formula & symmetry & case & measured & method & remark & result \\
\hline
ordered Hf$_{0.5}$Ti$_{0.5}$O$_{2}$ & P-42$_{1}$m & - & Hf0.5Ti0.5O2 (Pbcn): density = 7.21 g/cm³ & r2SCAN & - & unit-cell edge length a 4.717 Å; c lattice constant 6.183 Å; volumetric mass density 7.008 g/cm³; mean nearest-neighbour distance 1.975 Å \\
scheelite-type scandium orthovanadate & I4$_{1}$/a & - & ScVO4 (I41/amd): density = 3600 kg/m³ & r2SCAN & - & unit-cell edge length a 4.851 Å; c lattice constant 10.62 Å; volumetric mass density 4.250 g/cm³; mean nearest-neighbour distance 1.804 Å; average bond length from Sc to its 8 closest atoms 2.228 Å \\
Pb$_{4}$CdSTe$_{4}$ & R3m & - & - & PBEsol & - & unit-cell edge length a 4.420 Å; c lattice constant 53.86 Å; volumetric mass density 8.109 g/cm³; mean nearest-neighbour distance 3.078 Å \\
CaMgTl$_{2}$BrCl$_{5}$ & P1 & - & - & PBEsol & - & unit-cell edge length a 7.028 Å; b 7.032 Å; c lattice constant 7.306 Å; volumetric mass density 4.555 g/cm³; mean nearest-neighbour distance 2.667 Å; shortest Ca–neighbor distance in the first coordination shell 2.674 Å \\
Na$_{3}$HgF$_{6}$ & R3 & at 16 GPa & - & r2SCAN & - & unit-cell edge length a 5.644 Å; c lattice constant 12.09 Å; volumetric mass density 5.730 g/cm³; mean nearest-neighbour distance 2.084 Å; shortest F–neighbor distance in the first coordination shell 2.077 Å; distance from fluorine to the furthest atom in its first coordination sphere 2.226 Å \\
Cu$_{2}$VS$_{4}$ & P-42m & (001) in-plane biaxial strain of +1.6% & - & r²SCAN+D3(BJ) & - & unit-cell edge length a 5.443 Å; c lattice constant 4.859 Å; volumetric mass density 3.533 g/cm³; mean nearest-neighbour distance 2.200 Å; shortest V–neighbor distance in the first coordination shell 2.172 Å; distance from vanadium to the furthest atom in its first coordination sphere 2.172 Å \\
ordered TiIn$_{0.5}$Ga$_{0.5}$ & P4/mmm & - & - & r2SCAN & - & unit-cell edge length a 2.900 Å; c lattice constant 8.172 Å; volumetric mass density 6.771 g/cm³; mean nearest-neighbour distance 2.797 Å \\
MnRu2Sb & Fm-3m & - & a = 6.2 Å (powder) & r2SCAN & - & unit-cell edge length a 6.204 Å; volumetric mass density 10.54 g/cm³; mean nearest-neighbour distance 2.687 Å \\
AlBNP & Pmc21 & -1.5% biaxial strain in the (100) plane & - & r2SCAN & - & unit-cell edge length a 3.252 Å; b 5.628 Å; c lattice constant 4.945 Å; volumetric mass density 3.038 g/cm³; mean nearest-neighbour distance 1.768 Å; shortest Al–neighbor distance in the first coordination shell 1.902 Å \\
LaPtAs & Cmcm & - & - & r2SCAN & - & unit-cell edge length a 4.374 Å; b 7.566 Å; c lattice constant 8.185 Å; volumetric mass density 10.03 g/cm³; mean nearest-neighbour distance 2.764 Å; average bond length from As to its 3 closest atoms 2.523 Å \\
ZnIn$_{2}$ & I4/mcm & - & - & r2SCAN & doubtful: the k-mesh, or the interpolation on it, may be too coarse & unit-cell edge length a 6.935 Å; c lattice constant 5.509 Å \\
Ta$_{2}$Mo & P4/nmm & - & - & r2SCAN & - & unit-cell edge length a 3.227 Å; c lattice constant 9.870 Å; volumetric mass density 14.80 g/cm³; mean nearest-neighbour distance 2.795 Å \\
LaTaSbO & P4/nmm & - & - & PBEsol & - & unit-cell edge length a 4.083 Å; c lattice constant 9.959 Å; volumetric mass density 9.154 g/cm³; mean nearest-neighbour distance 2.599 Å \\
AgBO2 & C2/c & - & - & HSE06+D3 & - & unit-cell edge length a 6.190 Å; b 8.387 Å; c lattice constant 4.028 Å; volumetric mass density 5.095 g/cm³; mean nearest-neighbour distance 1.646 Å; cell angle beta (conventional cell) 110.0 ° \\
LuAl$_{2}$Si$_{2}$ & P-3m1 & (0001) in-plane biaxial strain of -1.6% & - & r2SCAN & - & unit-cell edge length a 4.097 Å; c lattice constant 6.475 Å; volumetric mass density 5.030 g/cm³; mean nearest-neighbour distance 2.542 Å; shortest Si–neighbor distance in the first coordination shell 2.459 Å; distance from silicon to the furthest atom in its first coordination sphere 2.525 Å \\
LuBiO$_{3}$ & R-3 & at 2 GPa & - & r2SCAN & - & unit-cell edge length a 5.904 Å; c lattice constant 14.46 Å; volumetric mass density 9.860 g/cm³; mean nearest-neighbour distance 2.196 Å \\
Al$_{3}$P$_{2}$Sb & I-4m2 & (001) in-plane biaxial strain of -1% & - & r2SCAN & - & unit-cell edge length a 3.995 Å; c lattice constant 17.26 Å; volumetric mass density 3.191 g/cm³; mean nearest-neighbour distance 2.431 Å; shortest Sb–neighbor distance in the first coordination shell 2.600 Å; distance from antimony to the furthest atom in its first coordination sphere 2.600 Å \\
ordered Hg$_{0.5}$Zn$_{0.5}$Te & R3m & - & - & r2SCAN & - & unit-cell edge length a 4.479 Å; c lattice constant 44.13 Å; volumetric mass density 6.771 g/cm³; mean nearest-neighbour distance 2.715 Å \\
Ru2CoAl3 & P4/mmm & - & - & r2SCAN & - & unit-cell edge length a 2.940 Å; c lattice constant 8.793 Å; volumetric mass density 7.471 g/cm³; mean nearest-neighbour distance 2.533 Å \\
HfTe2 & P63mc & at 4.5 GPa & - & r²SCAN+D3(BJ) & - & unit-cell edge length a 3.848 Å; c lattice constant 12.97 Å; volumetric mass density 8.660 g/cm³; mean nearest-neighbour distance 2.838 Å; shortest Hf–neighbor distance in the first coordination shell 2.835 Å; distance from hafnium to the furthest atom in its first coordination sphere 2.845 Å \\
ordered HgS$_{0.25}$Se$_{0.25}$Te$_{0.5}$ & I-42m & - & - & r2SCAN & - & unit-cell edge length a 6.329 Å; c lattice constant 12.58 Å; volumetric mass density 7.700 g/cm³; mean nearest-neighbour distance 2.671 Å; shortest Hg–neighbor distance in the first coordination shell 2.604 Å; distance from mercury to the furthest atom in its first coordination sphere 2.815 Å \\
B19 TiPd & Pmma & -1.2% biaxial strain in the (100) plane & TiPd (Pmma): a = 4.55 Å (powder, X-ray diffraction, on the paper's own axes) & r2SCAN & - & unit-cell edge length a 4.622 Å; b 2.745 Å; c lattice constant 4.817 Å; volumetric mass density 8.385 g/cm³; mean nearest-neighbour distance 2.713 Å; shortest Pd–neighbor distance in the first coordination shell 2.713 Å \\
EuMgZnAl & F-43m & at 1.5 GPa & - & PBEsol & - & unit-cell edge length a 6.868 Å; volumetric mass density 5.509 g/cm³; mean nearest-neighbour distance 2.974 Å; mean distance d$_{avg}$ of the 8 nearest atoms from the Eu site 2.974 Å \\
α-arsenic(III) telluride & - & uniaxially strained by -1.5% along [001] & As2Te3 (C2/m): a = 14.342, b = 4.016, c = 9.89 Å (300 K, powder X-ray diffraction, on the paper's own axes); unstrained As2Te3 (monoclinic, C2/m): density = 6.25 g/cm³ & r²SCAN+D3(BJ) & - & unit-cell edge length a 14.61 Å; b 4.035 Å; c lattice constant 9.821 Å; volumetric mass density 6.135 g/cm³; mean nearest-neighbour distance 2.707 Å; shortest Te–neighbor distance in the first coordination shell 2.640 Å \\